Computed values

Tl₂SeBr₆ (Fm3̄m)
functional: LDA
V/N: 28.4 A^3/atom

Zr3HfO8 (P-4m2), +2.25% biaxial strain in the (001) plane
functional: MACE-MPA-0 (machine-learned potential)
V/N: 12.1 A^3/atom

Li₄NH (I4₁/a)
functional: PBEsol
V/N: 9.5 A^3/atom
measured: volume = 9.79 Å³/atom (293 K, diffraction)

NaCaCrF₆ (P3̄1c)
functional: PBE+U
V/N: 14.0 A^3/atom

InGaPAs (Pmn2₁)
functional: PET-MAD-S 1.6+D3(BJ) (machine-learned potential)
V/N: 23.9 A^3/atom

Sc₃Y₃AlN₇ (Cm)
functional: PBEsol
V/N: 12.2 A^3/atom

ZrTiGe2 (R-3m), -1.6% uniaxial strain along [0001]
functional: PBE
V/N: 19.0 A^3/atom

Mo₂Se₃Te (P3m1), +1.2% (0001) biaxial strain
functional: PBE+D3(BJ)
V/N: 21.2 A^3/atom

BaSr₂Sn₃O₆ (C2)
functional: LDA
V/N: 16.8 A^3/atom

β-Nb₃Br₈, +2% (0001) biaxial strain
functional: LDA
V/N: 24.9 A^3/atom
measured: unstrained Nb3Br8 (R-3m): volume = 25.64 Å³/atom (diffraction)

Ga₅AlP₆ (Cm)
functional: PBE
V/N: 20.9 A^3/atom

Nb₂SiC (P4/mmm)
functional: PET-OMAD-S (machine-learned potential)
V/N: 13.8 A^3/atom

pyrite-type RuTe₂
functional: SevenNet-l3i5 (machine-learned potential)
V/N: 22.5 A^3/atom
measured: volume = 21.75 Å³/atom (diffraction)

Al4B4N4As3P (P-6m2)
functional: PBE+D3(BJ)
V/N: 14.7 A^3/atom

B2 NiGa
functional: PBE
V/N: 12.4 A^3/atom
measured: volume = 12.02 Å³/atom (diffraction)

Cd₄SSeTe₂ (Pm), at 1 GPa
functional: PBEsol
V/N: 30.2 A^3/atom